Ti2B2N (R-3m)
functional: r2SCAN+rVV10
net magnetization: 0.0 μB/atom

Y3Sn2Ge3 (Cmcm)
functional: r2SCAN+rVV10, from the Fermi surface
mean plasma frequency: 3.69 eV

Tl4Al3Ge3O12Cl (P2_1)
functional: r2SCAN
net magnetization: 0.0 μB/atom

CaCu2Te2 (P-3m1)
functional: r2SCAN+rVV10
E_f: -0.7 eV per atom

CaMoB4 (P6/mmm)
functional: r2SCAN
net magnetization: 0.0 μB/atom

LiMgNiIn (F-43m)
functional: r2SCAN
crystallographic density Dx: 5.47 g/cc
E_compound − E_competing phases: -4 meV/atom
cohesive energy: 2.85 eV per atom
density of states at the Fermi energy: 0.39 per eV per atom

KSe (P6_3/mmc), temperature: 600, doping: 21
functional: r2SCAN
m*_cond (n-type, n = 10²¹ cm⁻³, T = 600 K): 0.98 m_e
electron complexity factor at 600 K and n = 10²¹ cm⁻³: 1.0
n-type PF_max (best axis, 600 K, τ = 10 fs): 18.5 μW/(cm K²)
m*_cond (p = 10²¹ cm⁻³, T = 600 K): 2.49 m_e
Fermi surface complexity factor at a hole concentration of 10²¹ cm⁻³ and 600 K: 0.7
p-type PF_max (best axis, 600 K, τ = 10 fs): 29.1 μW/(cm K²)

CsAgO2 (Cmcm)
functional: G0W0 with spin-orbit coupling
calculated bandgap energy: 3.4 eV

Rh2O3(II)-type In2O3
functional: r2SCAN
calculated minimum direct band gap: 1.58 eV
observed: In2O3 (cubic, Ia-3): band gap 2.8 eV (direct)

Cs2AuCl4 (Cmmm)
functional: r2SCAN+rVV10
crystallographic density Dx: 4.35 g/cc
E_compound − E_competing phases: 40 meV/atom
cohesive energy: 3.09 eV per atom

AuSe2 (Pa-3)
functional: the learned potential PET-MAD, at its own relaxed structure and not DFT's
V0 (MLIP-relaxed structure): 22.75 A^3/atom
MLFF-predicted E_form after MLFF relaxation: 0.016 eV per atom
machine-learned force field energy above the hull of competing phases at MLFF-optimised geometries: 99 meV/atom

Cr3Si-type Mo3Al
functional: r2SCAN
E_f: -0.3 eV per atom

NaAsTe2 (Ccc2)
functional: r2SCAN+rVV10
cell volume per atom: 30 A^3/atom

wurtzite MgSe (P6_3mc)
functional: r2SCAN
largest squared coupling factor for thickness-extensional (TE) vibration of a plate: 4.0 %
maximum longitudinal piezoelectric coefficient d33: 10.0 pC/N
highest effective piezoelectric constant e33 along any direction: 0.44 C m⁻²
largest longitudinal piezoelectric voltage constant (g33,max): 145.7 mV m/N
hydrostatic charge constant (dh): 0.7 pC/N
orientation-optimized shear piezoelectric coefficient: 13.3 pC/N

CaP (Fm-3m), wavelength: 800, thickness: 10
functional: PBEsol, for the best-conducting or the mean polarisation
first plasmon energy Ep (best-conducting or mean polarisation): 2.42 eV

RbNaO (P4/nmm)
functional: PBEsol, quasi-harmonic to first order
αL (directional mean, 300 K, PBEsol): 38.5 ppm/°C
GGA-PBEsol mean Grüneisen coefficient at 300 K: 1.93

SrMgBiSb (P4/nmm)
functional: r2SCAN with spin-orbit coupling
Eg (r2SCAN+SOC): 0.10 eV
topologically nontrivial band gap (r2SCAN): 0.10 eV

RhIr7 (Fm-3m)
functional: r2SCAN
crystallographic density Dx: 21.25 g/cc
cohesive energy: 6.92 eV per atom
density of states at the Fermi energy: 0.92 per eV per atom

ZrCuSi (Pnma)
functional: r2SCAN
crystallographic density Dx: 6.56 g/cc
E_compound − E_competing phases: -33 meV/atom
cohesive energy: 5.46 eV per atom
density of states at the Fermi energy: 0.39 per eV per atom

paraelectric SbSI (Pnma)
functional: r2SCAN+D4 with independent particles and r2SCAN+D4's gap, where absorption reaches 1 per μm
remark: by direct transitions alone, 0.13 eV above the indirect gap
E(α = 1 μm⁻¹): 2.05 eV

wurtzstannite Cu2ZnSnS4
functional: r2SCAN+rVV10
cell volume per atom: 20 A^3/atom
observed: Cu2ZnSnS4 (I-4): volume 20.02 Å³/atom (293 K, diffraction)

LiLaTe2 (R-3m), temperature: 300
functional: PET-MAD, anharmonic (SCPH), on a structure that the potential relaxed and DFT didn't
MLIP-based SCPH lowest static phonon frequency of the superlattice at 300 K: 13 cm^-1
lowest cell-doubling ω_static (SCPH, 300 K, MLIP): 19 cm^-1
lattice anharmonicity σ from SCPH calculations at 300 K with a machine-learned force field: 0.33
SCPH phonon free energy at 300 K using a machine learning interatomic potential: -58.3 meV/atom
dynamical stabilization temperature (SCPH, machine-learned potential): 0.0 K

Tl4SnSe3 (I4/mcm)
functional: r2SCAN+rVV10
crystallographic density Dx: 8.77 g/cc
E_compound − E_competing phases: 34 meV/atom
cohesive energy: 3.03 eV per atom
density of states at the Fermi energy: 0.00 per eV per atom
observed: Tl4SnSe3 (P4/ncc): density 8.25 g/cm³ (directly measured)

KPd4P (P4/mmm)
functional: r2SCAN
E_f: -0.3 eV per atom

KLiHgS2 (I-4m2)
functional: r2SCAN+rVV10
net magnetization: 0.0 μB/atom

Te2O3F2 (P-1)
functional: r2SCAN+D4
E_f: -1.5 eV per atom

Rb7NbAs4 (Pmn2_1)
functional: r2SCAN+rVV10
remark: without LO-TO splitting
maximum zone-center phonon frequency (no LO-TO splitting): 267 cm^-1

Ba3LaSbSe3 (P4/mmm)
functional: r2SCAN+rVV10
E_f: -2.1 eV per atom

CsMo4S8 (P-1)
functional: r2SCAN+rVV10
net magnetization: 0.0 μB/atom

Y2NH2 (P-3m1)
functional: PBEsol
300 K nanowire resistivity for a square cross section 8 nm on a side: 41.5 uOhm cm

orthorhombic perovskite YGaO3
functional: DD-r2SCANH with spin-orbit coupling
difference between the lowest direct and fundamental band gaps (E_dir − Eg) in DD-r2SCANH: 0.00 eV

ZrIrGe (P-62m)
functional: r2SCAN
net magnetization: 0.0 μB/atom